Benchmark for C3H6BiN9O (P21/c)

Volume
- expt.: 11.71 Å³/atom (173 K, diffraction)
- calculated, r²SCAN+rVV10: 11.17 Å³/atom